First-principles data

When WMo3P6Sb2 (space group Cm) is calculated with DFT (r2SCAN), the cell parameter a is 11.73 Å, the unit-cell edge length b is 3.222 Å, the cell length c is 10.44 Å, the mass per unit volume is 7.592 g/cm3, the average nearest-neighbour interatomic distance is 2.383 Å and the cell angle beta (conventional cell) is 91.96 deg.
We ran hybrid DFT (HSE06) on KAlSiO4 (space group I-4) (-1% biaxial strain in the (001) plane) and found that its cell parameter a is 5.285 Å, its cell length c is 7.684 Å, its mass per unit volume is 2.447 g/cm3, its average nearest-neighbour interatomic distance is 1.800 Å, its smallest first-neighbour distance of potassium is 2.774 Å and its maximum distance from K to its first-shell neighbors is 2.774 Å. Measurements on unstrained KAlSiO4 (orthorhombic) find a density of 2.6 g/cm³ (293 K).
When SrCd2As2 (space group P-3m1) (-0.8% uniaxial strain along [0001]) is calculated with DFT (r2SCAN), the cell parameter a is 4.488 Å, the cell length c is 7.391 Å, the mass per unit volume is 5.955 g/cm3, the average nearest-neighbour interatomic distance is 2.822 Å, the smallest first-neighbour distance of strontium is 3.183 Å and the maximum distance from Sr to its first-shell neighbors is 3.183 Å. Measurements on unstrained SrCd2As2 (P-3m1) find a = 4.46, c = 7.42 Å.
We ran DFT (r2SCAN) on CaPdSn4 (space group Cmcm) and found that its cell parameter a is 4.476 Å, its unit-cell edge length b is 17.77 Å, its cell length c is 7.557 Å, its mass per unit volume is 6.866 g/cm3 and its average nearest-neighbour interatomic distance is 2.891 Å.